{"formula": "dimorphite (tetraarsenic trisulfide)", "xc": "optB86b-vdW", "calculated E_gap [eV]": 1.75}
{"formula": "CoSb3", "sg": "Im-3", "case": "on the r2SCAN structure", "xc": "GLLB-SC", "calculated E_gap [eV]": 0.26, "experiment": "band gap = 0.04 eV (from Shubnikov-de Haas data, p-type)"}
{"formula": "iron trigallide (FeGa3)", "sg": "P42/mnm", "xc": "r2SCAN0", "calculated E_gap [eV]": 1.74}
{"formula": "KOs2O6", "sg": "Fd-3m", "xc": "HSE06", "calculated E_gap [eV]": 0.00, "experiment": "band gap = 0 eV (β-pyrochlore, a metal, no gap)"}
{"formula": "Li2Mo2O5(SeO3)2", "sg": "Pmn21", "xc": "r2SCAN0", "calculated E_gap [eV]": 4.76}
{"formula": "samarium(III) oxide (Sm2O3)", "sg": "C2/m", "case": "on the r2SCAN structure", "xc": "TASK", "remark": "4f levels left out", "calculated E_gap [eV]": 5.24, "experiment": "Sm2O3 (B-form, C2/m): optical gap = 5.04 eV (film, 298 K, UV absorption edge)"}
{"formula": "CsCdAuS2", "sg": "Cmme", "xc": "HSE06+D3", "calculated E_gap [eV]": 3.00, "experiment": "CsCdAuS2 (phase not stated): band gap = 3.0 eV"}
{"formula": "niobium(V) iodide (NbI5)", "sg": "P-1", "case": "on the r2SCAN+rVV10 structure", "xc": "HSE06", "calculated E_gap [eV]": 1.31, "experiment": "NbI5 (phase not stated): band gap = 1.0 eV"}
{"formula": "cesium tin triiodide (CsSnI3)", "sg": "Pnma", "xc": "HSE06", "remark": "it relaxed far from the starting structure", "calculated E_gap [eV]": 1.09}
{"formula": "K3Ta2AsSe11", "sg": "Cc", "xc": "PBE0", "calculated E_gap [eV]": 2.74}
{"formula": "half-Heusler YNiSb", "case": "on the r2SCAN structure", "xc": "r2SCANh", "calculated E_gap [eV]": 0.68}
{"formula": "wadeite-type potassium tetrasilicate", "xc": "B3LYP", "calculated E_gap [eV]": 6.79}
{"formula": "tetragonal CsAuI3 perovskite", "case": "on the r2SCAN+rVV10 structure", "xc": "PBE0", "calculated E_gap [eV]": 1.27, "experiment": "optical gap = 1.31 eV (distorted perovskite, optical reflectivity)"}
{"formula": "aragonite-type strontium carbonate", "xc": "HSE06+D3", "calculated E_gap [eV]": 6.49}
{"formula": "In6S7", "sg": "P21/m", "case": "on the r2SCAN structure", "xc": "G0W0@HSE06", "calculated E_gap [eV]": 1.21, "experiment": "band gap = 0.75 eV (intrinsic dark conductivity)"}
{"formula": "Pb5S2I6", "sg": "C2/m", "case": "on the r2SCAN+rVV10 structure", "xc": "HSE06", "calculated E_gap [eV]": 2.45, "experiment": "optical gap = 2.0 eV (approximate value, reflection spectra)"}